PBE run on orthorhombic BaF2 (Pnma), (010) surface, 4.1 Å film finished: E_vac − E_CBM = 1.32 eV
PBEsol run on ordered Sn0.5Ge0.5Se0.75S0.25, isolated sheet (remark: doubtful) finished: E_vac − E_CBM = 3.93 eV
PBEsol run on beta-HgS (110), 6.2 Å film finished: E_vac − E_CBM = 4.67 eV
PBEsol run on θ-Al2O3 (C2/m), (100) surface, 11.5 Å film finished: E_vac − E_CBM = 2.66 eV; vs experimental value: Al2O3 (phase not stated): electron affinity = 1.35 eV
HSE06@PBE run on CdHgZnTe3 (010) (No. 44), 6.9 Å film finished: E_vac − E_CBM = 3.72 eV
LDA run on PbCdTe2 (11-20) (No. 166), 4.4 Å film finished: E_vac − E_CBM = 4.15 eV
HSE06@PBE run on CdTe (110), 9.1 Å film finished: E_vac − E_CBM = 3.42 eV; vs experimental value: CdTe (F-43m): electron affinity = 4.28 eV (p-type)
PBE+D3(BJ) run on alpha-quartz SiO2 (0001) (No. 154), 5.4 Å film finished: E_vac − E_CBM = 4.69 eV; vs experimental value: SiO2 (amorphous): electron affinity = 0.9 eV (298 K)
PBE+D3(BJ) run on β-Ge3N4 (P63/m), (0001) surface, 7.7 Å film finished: E_vac − E_CBM = 5.17 eV
r²SCAN run on Sc4AlN5 (C2/m), (100) surface, 18.0 Å film finished: E_vac − E_CBM = 2.95 eV
PBEsol run on ordered Ga0.5Al0.5N, slab model of the (11-20) surface, about 8 Å thick, with B for the outermost Ga finished: E_vac − E_CBM = 3.13 eV
r2SCAN+D4 run on Cd2ZnS2Se (I-4m2), (100) surface, 6.1 Å film finished: E_vac − E_CBM = 3.89 eV
r²SCAN run on Al3In2GaSe6, isolated sheet (remark: doubtful) finished: E_vac − E_CBM = 3.62 eV
HSE06@PBE run on NaKCl2 (R-3m), (11-20) surface, 8.5 Å film finished: E_vac − E_CBM = 1.46 eV
r²SCAN run on α-GeSe (No. 62), isolated sheet, 2 layers finished: E_vac − E_CBM = 3.47 eV; vs experimental value: GeSe (Pnma): electron affinity = 4.27 eV (ionisation energy less the band gap)
LDA run on HfSnO4 (Cmmm), (100) surface, 10.1 Å film finished: E_vac − E_CBM = 6.32 eV
PBE+D3(BJ) run on Sb2S3 (No. 166), isolated sheet, 2 layers finished: E_vac − E_CBM = 5.11 eV
r2SCAN+D3(BJ) run on AlSb (110), 6.6 Å film finished: E_vac − E_CBM = 4.87 eV; vs experimental value: electron affinity = 3.65 eV (single crystal, (110) face, photoelectric threshold minus gap)
PBE run on LiBeP (100) (No. 129), 9.0 Å film finished: E_vac − E_CBM = 3.11 eV
HSE06 run on SnSe2, neutral Sn vacancy (V(Sn)) in a sheet, under +0.5% of biaxial strain in its plane, 36-atom cell finished: E_vac − E_CBM = 5.17 eV
PBE+D3(BJ) run on CdCl2-type NiI2, isolated sheet, 2 layers (remark: not the ground state) finished: E_vac − E_CBM = 4.96 eV
PBE+D3 run on ZnSnCTe (R3m), (11-20) surface, 7.6 Å film finished: E_vac − E_CBM = 4.31 eV
PBE+U run on Mg2Zn3Te5 (R3m), (010) surface, 6.6 Å film finished: E_vac − E_CBM = 3.42 eV
LDA run on zinc-blende CdS (110) (No. 216), 6.2 Å film finished: E_vac − E_CBM = 4.02 eV; vs experimental value: CdS (P63mc): electron affinity = 4.5 eV (approximate value)
PBE run on GeSi5 (11-20) (No. 156), 3.9 Å film, hydrogen-capped finished: E_vac − E_CBM = 2.97 eV
PBE run on chalcopyrite CuGaSe2 (110), 10.0 Å film finished: E_vac − E_CBM = 4.26 eV; vs experimental value: CuGaSe2 (I-42d): electron affinity = 4 eV
PBEsol run on In5GaN6 (10-10) (No. 157), 15.6 Å film finished: E_vac − E_CBM = 4.99 eV
LAK run on InAlN2 (Pna21), (100) surface, 14.4 Å film finished: E_vac − E_CBM = 4.06 eV
r2SCAN+rVV10 run on massicot (PbO), isolated sheet, 2 layers finished: E_vac − E_CBM = 2.23 eV
PBE+D3(BJ) run on Ge (001), 9.9 Å film, hydrogen-capped finished: E_vac − E_CBM = 3.62 eV
LDA run on ordered Hf0.5Zr0.5O2 (010) (No. 14), 7.3 Å film finished: E_vac − E_CBM = 4.12 eV
r²SCAN run on GaAl2AsSb2 (11-20) (No. 156), 8.6 Å film finished: E_vac − E_CBM = 4.04 eV